DFT (r2SCAN) gives MgB2H8 in P42nm a volume per atom of 8.5 A^3/atom.

DFT-PBE predicts that MoNb₂Ta₂C₅ in R3̄m ((0001) plane strained biaxially by +3%) has a volume per atom of 11.5 A^3/atom.

MACE-MPA-0 (machine-learned potential) predicts that TiReFeNi in P4mm has a volume per atom of 13.1 A^3/atom.

MACE-MPA-0 (machine-learned potential) predicts that FeRb₄SbCl₁₂ in P4/mmm ((001) plane strained biaxially by -3%) has a volume per atom of 30.2 A^3/atom.

DFT-PBEsol gives HgNa₂I₄ in I4̄ a volume per atom of 41.8 A^3/atom.

PBE+U predicts that Mn₂LiGe₃O₉ in P1̄ has a volume per atom of 12.7 A^3/atom.

PET-OMAD-S (machine-learned potential) predicts that stishovite (SiO₂) has a volume per atom of 7.9 A^3/atom. Experimentally, it has a volume of 7.75 Å³/atom (diffraction).

PET-OMAD-S (machine-learned potential) gives WC in F4̄3m a volume per atom of 12.7 A^3/atom. In experiments on WC (P-6m2), the volume is 10.32 Å³/atom (diffraction).

DFT (LDA) predicts that Sn₂NiCu₂Ag₃ in Pmm2 ((001) plane strained biaxially by -2.25%) has a volume per atom of 15.3 A^3/atom.

DFT (LDA) gives TiZrBa₂O₆ in P4/mmm ([001] axis strained uniaxially by +3%) a volume per atom of 13.5 A^3/atom.

r²SCAN+D3(BJ) predicts that Hf2ZrSe4Te2 in P3m1 (+2% biaxial strain in the (0001) plane) has a volume per atom of 27.7 A^3/atom.

DFT-PBEsol predicts that SiGe5N8 in Pm (+0.8% biaxial strain in the (001) plane) has a volume per atom of 12.3 A^3/atom.

PBE+U predicts that GaMnCa₂O₅ in Cc has a volume per atom of 12.7 A^3/atom.

DFT-PBEsol predicts that B2 AlRu in Pm-3m (-1% uniaxial strain along [111]) has a volume per atom of 13.1 A^3/atom. In the lab, unstrained AlRu (Pm-3m) shows a volume of 13.39 Å³/atom (diffraction).

PW91 predicts that L10 NiFe in P4/mmm (at 10 GPa) has a volume per atom of 10.8 A^3/atom. When NiFe (P4/mmm) at ambient pressure is measured, the volume is 11.49 Å³/atom (diffraction).

DFT (LDA) predicts that CdI2-type HfSe₂ ((0001) plane strained biaxially by -1.5%) has a volume per atom of 22.6 A^3/atom.

PET-OMat-S (machine-learned potential) predicts that Sn₂Os₃La in P6/mmm has a volume per atom of 20.4 A^3/atom.

DFT-PBEsol predicts that Ti₂SrBaO₆ in Amm2 ((001) plane strained biaxially by -1.2%) has a volume per atom of 12.0 A^3/atom.

DFT (LDA) predicts that Ga₂AlIn₃N₆ in P31m has a volume per atom of 12.8 A^3/atom.

DFT-PBE predicts that Pt₄YLaGe₄ in P4mm has a volume per atom of 19.5 A^3/atom.

DFT (r2SCAN) gives Nb₄CN₃ in Cmmm a volume per atom of 11.2 A^3/atom.

DFT (r2SCAN) gives CsCl-type TlBr in Pm3̄m a volume per atom of 31.9 A^3/atom. When TlBr (Pm-3m) is measured, the volume is 31.52 Å³/atom (diffraction).

DFT-PBE gives SnBaCO in P3m1 (at 4 GPa) a volume per atom of 20.7 A^3/atom.

WC gives cubic LaTiO3 in Pm-3m a volume per atom of 12.0 A^3/atom. Measurements on it find a volume of 12.05 Å³/atom (diffraction).